Calculated properties

1. NiSe2 in P-3m1: hybrid DFT (HSE06) (remark: doubtful: it includes the strain energy of another functional's geometry) formation enthalpy -0.30 eV atom⁻¹; vs measured: NiSe2 (Pa-3): formation enthalpy = -109 kJ/mol, or -0.376 eV per atom (give or take 0.044, at 298 K)
2. AlGa3Se4Te2 in Cm: DFT (r2SCAN) mean atomic volume 27.9 A^3/atom